Calculations on rhombohedral SnIn$_{3}$Ag$_{8}$ [R3m] (in the unit cell of Cu$_{8}$In$_{3}$Sn) with r²SCAN yield a mean distance to the closest neighbouring atom of 2.635 Å and an average Ag-site bond length (6 nearest neighbors) of 2.501 Å. Calculations on monoclinic NiPt$_{4}$Co$_{2}$Fe [P2/m] (+1% (100) biaxial strain, out-of-plane dimension fixed) with r²SCAN yield a magnetic moment of 1.23 Bohr magnetons per atom. With HSE06, we obtain for rhombohedral VAg$_{3}$SSe$_{3}$ [R3m] a calculated direct band gap of 1.780 eV, a Voigt–Reuss–Hill shear modulus of 8.55 GPa, a Young's modulus E in the Hill approximation of 22.44 GPa, a C$_{11}$ of 29.21 GPa, a C$_{12}$ of 12.48 GPa and a C$_{13}$ of 16.27 GPa. Calculations on hexagonal Cu$_{2}$Ni$_{5}$Ru [P$\bar{6}$m2] with r²SCAN yield a magnetic moment of 0.56 Bohr magnetons per atom. Calculations on TaSe2 [R-3m] with rVV10 yield a volume of 23.0 Å^3/atom. In the lab, TaSe2 (P63/mmc) shows a volume of 21.58 Å³/atom (diffraction). With CHGNet 0.3.0 (machine-learned potential), we obtain for monoclinic Ti$_{3}$Si$_{5}$Ge [C2] (uniaxially strained by -0.75% along [100]) a volume of 14.5 Å^3/atom. With r²SCAN, we obtain for triclinic CdZnMg$_{2}$O$_{4}$ [P$\bar{1}$] (remark: doubtful) a hole conductivity effective mass (directional harmonic mean) of 1.050 m0. With r²SCAN, we obtain for hcp Al [P63/mmc] a density of states N(E) averaged over approximately E$_{F}$ ± 0.2 eV of 0.385 states/eV per atom, an average electron speed at the Fermi level of 15.34 10⁵ m/s, a Voigt–Reuss–Hill shear modulus of 29.91 GPa, a Young's modulus E in the Hill approximation of 80.64 GPa, an energy per atom referenced to the Pm$\bar{3}$n structure of -52.39 meV/atom and a Poisson's ratio (Voigt–Reuss–Hill average) of 0.348. In the lab, Al (Fm-3m) shows a Young's modulus of 70.6 GPa and a Poisson's ratio of 0.35 (polycrystal, 295 K). In the lab, Al (fcc, Fm-3m) shows a shear modulus of 26 GPa. With PBEsol, we obtain for orthorhombic Pb$_{4}$PdPtSr$_{2}$ [Amm2] a density of states N(E) averaged over approximately E$_{F}$ ± 0.2 eV of 0.394 states/eV per atom. With r²SCAN, we obtain for Ca2MgRhO6 [R-3] a volume of 11.4 Å^3/atom. With PBEsol, we obtain for orthorhombic FeLi$_{2}$O$_{4}$ [Cmcm] (remark: not the ground state) an E$_{form}$ of -1.46 eV/atom. Calculations on monoclinic NiCoRu$_{6}$Mo$_{4}$ [Cm] (uniaxially strained by +0.75% along [001]) with r²SCAN yield a density of states N(E) averaged over approximately E$_{F}$ ± 0.4 eV of 0.993 states/eV per atom, a strain energy of 0.683 meV/atom and a tension-positive uniaxial stress of 2.231 GPa.